Calculated properties

PET-OMat-S (machine-learned potential) gives indium gallium arsenide (InGa4As5) (Imm2) a lowest ω_opt(Γ) (< 0 if imaginary) of 48.07 cm⁻¹, an average κL at 300 K of 15.54 W/(m K) and an average lattice thermal conductivity of the isotopically pure crystal at 300 K of 15.66 W/(m K).
MS2 predicts that Au1 O4 Sb1 (C2/c) has a theoretical band gap of 2.42 eV.
HSE12s predicts that RuSe2 (ruthenium diselenide) (P42/mnm) has a mean atomic volume of 19.7 Å³/atom. Experiment gives RuSe2 (Pa-3) a volume of 17.42 Å³/atom (diffraction).
rVV10 predicts that hafnium tantalum platinum sulfide (HfTa2Pt2S10) (C2/m) (under biaxial strain of +1.5% in the (100) plane) has a lowest ω_opt(Γ) (< 0 if imaginary) of 41.80 cm⁻¹.
PET-OMat-S+D3(BJ) (machine-learned potential) gives Bi4 Cl3 I1 S4 (P3m1) a formation energy of -0.76 eV/atom.
DFT-LDA gives silver bismuth sulfide (AgBi3S6) (P-1) (remark: without LO-TO splitting) a highest-frequency Γ mode without LO–TO splitting of 349 cm⁻¹.
HSE06 hybrid DFT predicts that the Ti-In compound Ti5In (P-62m) (+1% biaxial strain parallel to (0001), zero out-of-plane strain) has a theoretical band gap of 0.00 eV.
r2SCAN meta-GGA gives InSi5 (P4/mmm) an out-of-plane (c-axis) ρλ product of 6.847 10⁻¹⁶ Ω m².
r2SCAN meta-GGA gives Cd1 Pb2 S1 Se2 (Imm2) a formation energy of -0.66 eV/atom.
HISS predicts that C4 N4 Pt1 Zn1 (P42/mcm) (remark: without LO-TO splitting) has a highest-frequency Γ mode without LO–TO splitting of 2407 cm⁻¹.
PET-MAD-S 1.6 (machine-learned potential) predicts that Br1 I4 Rb5 (I4/mmm) has a formation energy of -1.90 eV/atom.
r2SCAN+D3(BJ) gives Ba2CuZn (R3m) a mean atomic volume of 36.8 Å³/atom.
BEEF-vdW predicts that calcium platinum hydride (Ca2PtH4) (I4/mmm) has a reciprocal of the direction-averaged inverse hole effective mass of 0.407 m_e, a G_VRH of 29.49 GPa, a polycrystalline Young's modulus (Hill) of 73.13 GPa, a second-order elastic constant C11 of 93.86 GPa and a second-order elastic constant C12 of 17.96 GPa.
DFT (PBEsol) gives cobalt gallium germanide (Co3Ga2Ge) (Cmmm) an incompressibility of 192 GPa.
r2SCAN meta-GGA predicts that Be2SSe (P-4m2) has a mean atomic volume of 15.8 Å³/atom.
r2SCAN meta-GGA predicts that cesium scandium bismuth telluride (Cs2ScBiTe4) (P2/m) has a mean atomic volume of 39.0 Å³/atom.
vdW-DF3-opt1 predicts that the Hf-Au-Sn compound HfAuSn (F-43m) has a DOS within ~0.2 eV of EF of 0.713 states/eV per atom and a mean carrier speed at the Fermi energy of 4.316 10⁵ m/s.
PET-OMat-S (machine-learned potential) predicts that HfTi2Li3 (P4/mmm) has a formation energy of 0.47 eV/atom.
r2SCAN+D3(BJ) gives La2 O1 Te2 (Ibam) (remark: doubtful) an average high-frequency dielectric constant of 7.792 and a long-wavelength refractive index n∞ averaged over polarisation directions of 2.791.
r2SCAN meta-GGA predicts that Cs1 Li1 O4 Se1 (F-43m) has a formation energy of -1.56 eV/atom.
r2SCAN meta-GGA gives Sc3CoAl3Ge2 (P-62m) (+1% biaxial strain in the (10-10) plane) a DOS within ~0.2 eV of EF of 0.298 states/eV per atom, a strain energy per atom of 2.533 meV/atom and a half-trace of the in-plane stress tensor (compression negative) of 2.345 GPa.
TASK predicts that Lu1 Mg1 N1 S1 (P4/mmm) has a CBM effective mass of 0.32 m_e.
DFT (PBEsol) gives the Zr-Co-Sn compound Zr2Co2Sn (Cmmm) an incompressibility of 133 GPa.
rev-vdW-DF2 gives HfTeCl2 (R3m) a second-order elastic constant C13 of 41.71 GPa, a second-order elastic constant C33 of 94.18 GPa, a second-order elastic constant C44 of 34.74 GPa, a Poisson's ratio νH in the Hill approximation of 0.368, a longitudinal sound velocity vl (polycrystalline) of 3.801 km s⁻¹ and a polycrystalline shear wave velocity of 1.739 km s⁻¹.
DFT (PBEsol) gives magnesium mercury sulfide (MgHgS2) (P-4m2) a mean atomic volume of 23.9 Å³/atom.
vdW-DF-C09 predicts that sodium lithium lutetium sulfide (Na2LiLu3S6) (C2/m) has a reciprocal of the direction-averaged inverse hole effective mass of 0.484 m_e and a formation energy referenced to the R-3m phases of LiLuS2 and NaLuS2 of 9.668 meV/atom.
MACE-MPA-0 (machine-learned potential) gives Al3 B3 P2 Sb4 (P3m1) (remark: doubtful: it relaxed to a cell whose proportions differ from the given one's by over 8%; without LO-TO splitting) a highest-frequency Γ mode without LO–TO splitting of 560 cm⁻¹.
PET-OMat-S (machine-learned potential) predicts that Cd2 Hg2 Se1 Te3 (P3m1) has a formation energy of -0.31 eV/atom.
HISS gives Ag1 Cd1 Cu1 Si1 Te4 (I-4) a theoretical direct gap Eg,dir of 1.495 eV.
HSE06 hybrid DFT gives the Zr-Ru compound Zr2Ru (I4/mmm) a DOS within ~0.2 eV of EF of 0.733 states/eV per atom and a mean carrier speed at the Fermi energy of 4.221 10⁵ m/s.
WC gives HgAl2 (Fm-3m) a DOS within ~0.4 eV of EF of 0.253 states/eV per atom.
PET-OMat-S (machine-learned potential) gives rhodium nickel germanide (Rh2NiGe) (P4/mmm) a formation energy of -0.27 eV/atom.